Zr2WMoS8 (space group P3m1), uniaxially strained by -1.5% along [1-100] / GFN1-xTB (tight binding) (remark: doubtful: it relaxed to a cell whose proportions differ from the given one's by over 8%) / theoretical smallest direct gap 0.456 eV
CuPt-ordered InGaAs2 (space group R3m) / HSEsol / theoretical smallest direct gap 0.416 eV; vs experiment: Ga0.5In0.5As (alloy, F-43m): band gap 0.81 eV
Sr2PbHf3O9 (space group P4/mmm) / DFT-PBE / theoretical smallest direct gap 3.180 eV
Pb3HfTi2O9 (space group P4/mmm) / revPBE / theoretical smallest direct gap 1.733 eV
Li12Au4SO11 (space group Amm2), uniaxially strained by +1.5% along [010] / DFT-PBE / theoretical smallest direct gap 1.633 eV
platinum diselenide, freestanding sheet / DFT-HSE06 / theoretical smallest direct gap 2.197 eV
GeTe, sheet, -3% biaxial strain in its plane / DFT-PBE (remark: doubtful: the gap is so narrow that the bands may be crossed or inverted) / theoretical smallest direct gap 0.338 eV
orthorhombic tridymite (silicon dioxide) (space group C222_1), uniaxially strained by -1.2% along [100] / DFT (LDA) / theoretical smallest direct gap 5.824 eV; vs experiment: unstrained SiO2 (P42/mnm): optical gap 8.75 eV (single crystal, 290 K, optical absorption threshold)
Li2TaVO6 (space group R3) / DFT-PBEsol / theoretical smallest direct gap 2.473 eV
Pb3CdSeTe3 (space group Amm2), [010]–[100] shear strain: +3.6% / DFT-PBEsol / theoretical smallest direct gap 0.469 eV
Ge2SSe (space group Pmn2_1), -1.5% biaxial strain in (010), no Poisson relaxation / PBE0@PBE / theoretical smallest direct gap 2.132 eV; vs experiment: unstrained Ge2SSe (alloy, Pnma): smallest direct gap 1.38 eV (polarised absorption and photoreflectance)
scandia (space group R-3c) / DFT-HSE06 / theoretical smallest direct gap 6.225 eV; vs experiment: Sc2O3 (Ia-3): band gap 5.7 eV
LaLuScAlO6 (space group R3) / r2SCAN0 / theoretical smallest direct gap 6.601 eV
PbCdS2 (space group I4/mcm), same cell size and shape as PbHgS2 / PBE0 / theoretical smallest direct gap 1.106 eV
Li6Hf2S7 (space group C2/c) / HSE06@PBE / theoretical smallest direct gap 2.993 eV
Zn4SnSiO8 (space group F-43m) / PBE+D3(BJ) / theoretical smallest direct gap 1.399 eV